Calculated properties

Experimentally, unstrained ZnS (phase not stated) has a hole mass of 0.58 m_e (300 K, zincblende and wurtzite not distinguished). With GGA-PBEsol, we obtain for hexagonal zinc(II) sulfide (ZnS) (P6₃mc, no. 186) (+1.6% (0001) biaxial strain, out-of-plane dimension fixed) an orientationally averaged effective hole mass (harmonic average) of 0.383 m0, a strain energy of 4.889 meV atom⁻¹ and an average in-plane stress (tensile positive) of 2.858 GPa.
With RPBE, we obtain for rhombohedral LiNiOS (R3m, no. 160) (P = 4 GPa) an electronic density of states near the Fermi level (within about 0.2 eV) of 0.633 states/eV per atom and an average Fermi velocity of 2.562 10⁵ m/s.
With GGA-PBEsol, we obtain for rhombohedral In₂GaAlSb₄ (R3m, no. 160) ((0001)-plane biaxial strain: +3%) an out-of-plane strain normal to (0001) of -1.750 %.
Calculations on WCS (C2/m) (at 5 GPa) with PET-MAD-S 1.6 (machine-learned potential) yield a volume of 11.5 Å³/atom.
Calculations on orthorhombic silicon dioxide (SiO₂) (Ima2, no. 46) ([100] axis strained uniaxially by +1.5%) with GGA-PBEsol (remark: doubtful) yield a unit cell dimension a of 9.977 Å, a lattice parameter b of 8.538 Å and a mean transverse strain ε_trans of -0.694 %.
Experiment gives AlN (P63mc) a volume of 10.43 Å³/atom (diffraction). Calculations on cubic aluminium nitride (AlN) (Fm3̄m, no. 225) with GGA-PBE yield a volume of 8.4 Å³/atom.
With GGA-PBEsol, we obtain for monoclinic Sn₃GeO₈ (C2/m, no. 12) ((001)-plane biaxial strain: -1.5%) a unit cell dimension a of 9.172 Å, a lattice parameter b of 6.183 Å, a c-axis lattice parameter of 4.799 Å, a mass per unit volume of 6.793 g/cm^3, an average nearest-neighbour interatomic distance of 1.960 Å and a shortest center-to-vertex distance in the Sn coordination polyhedron of 2.020 Å.
With GGA-PBEsol, we obtain for orthorhombic Hf₃ZrO₈ (Pmm2, no. 25) (+3% (010) biaxial strain, out-of-plane dimension fixed) (remark: doubtful) an orientationally averaged effective hole mass (harmonic average) of 1.299 m0 and a strain energy of 23.00 meV atom⁻¹.